compound & space group & system & theory & remark & result & observed \\
\hline
ordered InTe0.25Se0.25S0.5 & #8 & nanosheet, 1-layer-thick film & LDA & - & electron effective mass 0.20 m_e & - \\
ordered SnS0.5Se0.5 & #26 & nanosheet, 4 ML & HSE06@PBE & doubtful & electron affinity 3.65 eV & - \\
AuSn2Sb2(100) surface & #41 & 13.1 Å thick film & PBE+D3(BJ) & - & density of states within about 0.2 eV of the Fermi level 0.358 states/eV per atom & - \\
LiAg & - & (10-10) film, about 8 Å thick, with Au for the outermost Li & PBE & - & density of states within about 0.2 eV of the Fermi level 0.293 states/eV per atom & - \\
ordered Na2MgSe0.5S1.5 & #42 & - & PBEsol & - & bulk modulus 27 GPa & - \\
LaSc2GaO6 & #146 & - & PBE & doubtful & electron effective mass 4.02 m_e & - \\
Rb2KTaO8 & I-42m & neutral Rb vacancy, 24-atom cell, from the pure elements & MACE-MPA-0+D3(BJ) (machine-learned potential) & - & formation energy 3.85 eV & - \\
Sn3Ge3H2 & - & sheet, with F for the outermost H & PBEsol & - & ionization potential 6.66 eV & - \\
hexagonal MnNiGe & #194 & Au atom occupying a Ni lattice site, 25% Au doping & PBE & - & lattice constant a 4.080 Å; lattice constant c 5.828 Å; mean distance from the doped site to its 11 nearest neighbours 2.905 Å; change in volume per atom 10.91 % & - \\
alpha-GeTe & R3m & (11-20) surface, 4.2 Å film & PBE & - & ionization potential 4.61 eV & - \\
hexagonal La2O2S & - & - & MACE-MPA-0+D3(BJ) (machine-learned potential) & - & formation energy -3.39 eV/atom & formation enthalpy -1724 kJ/mol (powder, average of compiled experimental values) \\
Al3Ni2(10-11) surface & #166 & 7.1 Å thick film & PBEsol & - & mean distance to the nearest neighbour 2.390 Å; distance between the film's outermost nuclei 6.138 Å; shortest distance between two atoms 2.330 Å & - \\
TiO2(10-11) surface & #152 & 3.9 Å thick film & r²SCAN+rVV10 & - & calculated band gap 3.13 eV & bulk TiO2 (phase not stated): band gap 3.0 eV (298 K) \\
TiAl & #47 & - & LDA & doubtful: it includes the strain energy of another functional's geometry & formation energy -0.21 eV/atom & TiAl (P4/mmm): formation enthalpy -72.81 kJ/mol \\
CaMgMn3O8 & #8 & - & revPBE & doubtful: it includes the strain energy of another functional's geometry & formation energy -1.99 eV/atom & - \\
GaVC2 & R3m & W substituting for V, 1 in 7 & PBE & - & substitution energy 0.19 eV & - \\
ordered Hf0.5Ti0.5Si2 & #6 & - & r²SCAN & - & calculated band gap 0.00 eV & - \\
TiGe(0001) surface & #194 & 12.7 Å thick film & LDA & - & density of states at the Fermi level 0.451 states/eV per atom & - \\
ordered W0.5Mo0.5O3 & #6 & nanosheet, 2 ML & LDA & doubtful & ionization potential 7.96 eV & - \\
CdZn2S2Se(100) surface & #119 & 7.9 Å thick film & PBEsol & - & surface energy 0.44 J/m2 & - \\
K4NaCuSb2 & #166 & - & PBEsol & - & volume 34.0 Å³/atom & - \\
BN & #42 & nanosheet, 2 ML & non-SCC DFTB+LJ (tight binding) & - & calculated band gap 3.84 eV & BN (hexagonal, P63/mmc): band gap 5.9 eV (monolayer, 298 K, approximate value) \\
BaNa2S2(11-20) surface & #164 & 13.6 Å thick film & PBE & - & calculated band gap 2.48 eV & - \\
In3Ga3Se4Te2 & Cm & sheet, 1 layer & PBE+D3(BJ) & - & mean distance to the nearest neighbour 2.569 Å; height between the outermost atoms 5.401 Å; lattice constant a 4.007 Å; lattice constant b 20.71 Å & - \\
PtPdSi2(100) surface & #31 & 7.1 Å thick film & WC & - & density of states within about 0.2 eV of the Fermi level 0.380 states/eV per atom & - \\
SnGe5C6 & #157 & - & PET-OMAD-S+D3(BJ) (machine-learned potential) & - & bulk modulus 175 GPa & - \\
rock-salt ZrN & Fm-3m & neutral N interstitial, 32-atom cell, Zr-rich & PET-OMAD-S (machine-learned potential) & - & formation energy 7.29 eV & - \\
Si7C & P-43m & - & PBEsol & - & density of states within about 0.4 eV of the Fermi level 0.103 states/eV per atom; shear modulus (Hill average) 69.70 GPa; Young's modulus (Hill average) 172.7 GPa; energy of mixing from C and Si in the Fd-3m structure 171.9 meV/atom; Poisson's ratio (Hill average) 0.239; Vickers hardness (empirical estimate) 10.53 GPa & - \\
GdCl3(0001) surface & #176 & 6.1 Å thick film & PBEsol & - & magnetic moment 1.75 μB/atom & - \\
chalcopyrite CuInS2(110) surface & - & 3.9 Å thick film & r²SCAN & - & ionization potential 5.57 eV & CuInS2 (I-42d): ionisation energy 5.05 eV \\
FePTe3 & #148 & nanosheet, 1-layer-thick film & rev-vdW-DF2 & - & electron affinity 4.88 eV & - \\
orthorhombic PtSi & Pnma & Ge substituting for Si, 6.25% Ge & r²SCAN & - & density of states within about 0.4 eV of the Fermi level 0.232 states/eV per atom & - \\